{"formula": "zinc blende BP", "case": "-2% uniaxial strain parallel to [111]", "xc": "MACE-MPA-0 (machine-learned potential)", "V/N [Å³/atom]": 11.4, "expt.": "unstrained BP (F-43m): volume = 11.68 Å³/atom (diffraction)"}
{"formula": "2H-CSi", "sg": "P63mc, #186", "case": "+2.4% uniaxial strain parallel to [0001]", "xc": "GGA-PBEsol", "unit-cell edge length a [Å]": 3.072, "c lattice constant [Å]": 5.172, "ρ_calc [g cm⁻³]": 3.151, "average nearest-neighbor distance ⟨dNN⟩ [Å]": 1.890, "shortest bond length from C to its first coordination sphere [Å]": 1.890, "maximum first-shell C–neighbour separation r_max [Å]": 1.932, "expt.": "unstrained CSi (2H (wurtzite), P63mc): a = 3.08, c = 5.05 Å; unstrained CSi (2H wurtzite, P63mc): density = 3.2 g/cm³ (single crystal, X-ray density, X-ray diffraction)"}
{"formula": "PbS2Zn", "sg": "P-4m2, #115", "xc": "GGA-PBE", "remark": "doubtful: the cell is unstable against strain in DFT", "elastic tensor component C11 [GPa]": 62.33, "elastic tensor component C12 [GPa]": 28.05, "elastic tensor component C13 [GPa]": 43.86, "elastic tensor component C33 [GPa]": 77.68, "elastic tensor component C44 [GPa]": -30.63}
{"formula": "InN2Zr", "sg": "P4/nmm, #129", "case": "2/2 superlattice", "xc": "WC", "V/N [Å³/atom]": 12.2}
{"formula": "NaCl-type CsF", "case": "under 1 GPa pressure", "xc": "GGA-PBEsol", "unit-cell edge length a [Å]": 5.888, "ρ_calc [g cm⁻³]": 4.943, "average nearest-neighbor distance ⟨dNN⟩ [Å]": 2.944, "shortest bond length from F to its first coordination sphere [Å]": 2.944, "maximum first-shell F–neighbour separation r_max [Å]": 2.944, "relative change in volume ΔV/V0 [%]": -3.450, "expt.": "CsF (NaCl structure, Fm-3m) at ambient pressure: density = 4.638 g/cm³ (298 K, X-ray density, X-ray diffraction); CsF (cF8, Fm-3m) at ambient pressure: a = 6.01 Å"}
{"formula": "SrHgO2", "sg": "R-3m", "xc": "PET-OMAD-S (machine-learned potential)", "elastic tensor component C44 [GPa]": 6.27, "Poisson's ratio νH in the Hill approximation": 0.380}
{"formula": "AlPSe4", "sg": "I-4", "xc": "vdW-DF-C09", "hole effective mass (harmonic mean over directions) [m_0]": 0.690, "Voigt–Reuss–Hill shear modulus [GPa]": 16.69, "Young's modulus E in the Hill approximation [GPa]": 42.13, "elastic tensor component C11 [GPa]": 48.19, "elastic tensor component C12 [GPa]": 10.01}
{"formula": "F8Pb3Sr", "sg": "Pm-3m, #221", "xc": "GGA-PBEsol", "remark": "doubtful", "hole effective mass (harmonic mean over directions) [m_0]": 4.009}
{"formula": "C15 LaRu2", "sg": "Fd-3m, #227", "xc": "GGA-PBEsol", "ρ_calc [g cm⁻³]": 10.32, "average nearest-neighbor distance ⟨dNN⟩ [Å]": 2.841, "unit-cell edge length a [Å]": 7.599, "mean bond length between the Ru site and its 6 nearest neighbours [Å]": 2.687, "expt.": "a = 7.703 Å (diffraction)"}
{"formula": "K2S", "sg": "Fm-3m", "case": "at 2 GPa", "xc": "PBE+D3", "calculated energy gap [eV]": 2.70}
{"formula": "Nb", "sg": "Im-3m", "case": "-2% uniaxial strain along [110]", "xc": "GFN1-xTB (tight binding)", "V/N [Å³/atom]": 19.0, "expt.": "unstrained Nb (Im-3m): volume = 18.56 Å³/atom (diffraction)"}
{"formula": "Ti", "sg": "P6/mmm", "xc": "GFN1-xTB (tight binding)", "V/N [Å³/atom]": 18.3, "expt.": "Ti (P63/mmc): volume = 17.66 Å³/atom (diffraction)"}
{"formula": "AgFSrTe", "sg": "P4/nmm, #129", "xc": "GGA-PBEsol", "ΔHf [eV/atom]": -1.95}
{"formula": "C", "sg": "R-3m, #166", "case": "under 1 GPa pressure", "xc": "rev-vdW-DF2", "relative change in volume ΔV/V0 [%]": -2.352}
{"formula": "InNaO2", "sg": "R-3m, #166", "xc": "LDA", "remark": "doubtful", "hole effective mass (harmonic mean over directions) [m_0]": 1.310}
{"formula": "fluorite-type F2Sr", "xc": "GGA-PBEsol", "unit-cell edge length a [Å]": 5.767, "ρ_calc [g cm⁻³]": 4.349, "average nearest-neighbor distance ⟨dNN⟩ [Å]": 2.497, "mean Sr–neighbor distance (8 nearest neighbors) [Å]": 2.497, "expt.": "a = 5.8 Å (300 K), density = 4.24 g/cm³ (theoretical full density)"}
{"formula": "CuAu-ordered AlAs2Ga", "case": "-0.8% uniaxial strain parallel to [001]", "xc": "GGA-PBEsol", "polycrystalline P-wave velocity [km s⁻¹]": 5.299, "S-wave velocity of the polycrystalline material [km s⁻¹]": 3.026, "Debye temperature ΘD from the average sound velocity [K]": 353.5}
{"formula": "C2PdRb2", "sg": "P-3m1, #164", "xc": "GGA-PBEsol", "bulk modulus B0 [GPa]": 35}
{"formula": "zinc blende BeSe", "sg": "F-43m, #216", "case": "under 10 GPa pressure", "xc": "GW (G₀W₀@PBE)", "calculated energy gap [eV]": 3.51, "expt.": "BeSe (F-43m) at ambient pressure: band gap = 4.2 eV"}
{"formula": "β-N3Na", "case": "under 2.5 GPa pressure", "xc": "GGA-PBEsol", "me* [m_0]": 1.42}
{"formula": "tetragonal F2Mg", "case": "under 9 GPa pressure", "xc": "GGA-PBEsol", "remark": "without LO-TO splitting", "highest-frequency Γ mode without LO–TO splitting [1/cm]": 567, "expt.": "F2Mg (P42/mnm) at ambient pressure: highest zone-centre phonon = 515 cm⁻¹ (polarized Raman scattering at room temperature)"}
{"formula": "C2SiTa", "sg": "R3m, #160", "xc": "PET-OMat-S (machine-learned potential)", "ΔHf [eV/atom]": 0.06}
{"formula": "Hf2Pd", "sg": "I4/mmm, #139", "case": "in the unit cell of Hf2Cu", "xc": "GGA-PBEsol", "electronic DOS in a window of about ±0.2 eV centered on the Fermi energy [states/eV per atom]": 0.703, "average vF [10⁵ m/s]": 4.158, "intraband plasma frequency ωp (isotropic average) [eV]": 4.729, "ħω_p,ab [eV]": 4.656, "c-axis Drude plasma frequency [eV]": 4.871, "ρ0λ averaged over transport directions [10⁻¹⁶ Ω m²]": 11.65}
{"formula": "rock salt ClRb", "case": "under 2 GPa pressure", "xc": "PET-OMAD-S (machine-learned potential)", "V/N [Å³/atom]": 31.8, "expt.": "ClRb (Fm-3m) at ambient pressure: volume = 35.60 Å³/atom (diffraction)"}